DFT results

vdW-DF3-opt2 run on Hf2S3, slab model of the (010) surface, ~11 Å thick, outermost S replaced by O finished: workfunction = 3.41 eV
r2SCAN run on CoPdAu2Sn4 (C2/m), (010) surface, 10.3 Å film finished: workfunction = 4.57 eV
LDA run on tetragonal Ni6SnTeSe (I4mm, #107), (100)-oriented surface, 5.6 Å thick film (remark: doubtful: the cells may differ in a second way, such as a distortion that only some of them made, so their differences needn't come from the stated change) finished: workfunction = 4.65 eV
PBEsol run on orthorhombic Ti5MnPt6 (Immm, #71), (001)-oriented surface, 11.8 Å thick film finished: workfunction = 4.46 eV
r2SCAN run on TaMoTe4, bismuth-for-tellurium substitution (Bi_Te) (site 2 of 4) in a sheet, 1/24 substitution (remark: doubtful) finished: workfunction = 4.91 eV
HISS run on CaAgCuSi2, (100) film, about 8 Å thick, with Pd for the outermost Ag finished: workfunction = 4.17 eV
rMS-RPBEl run on NbPt8 (I4/mmm), (001) surface, 3.9 Å film finished: workfunction = 5.47 eV
r²SCAN+rVV10 run on 1T-palladium diselenide, ultrathin sheet, 2L finished: workfunction = 5.18 eV [expt.: PdSe2 (puckered pentagonal layered, Pbca): work function 4.88 eV (film, 20 layers, Kelvin probe force microscopy)]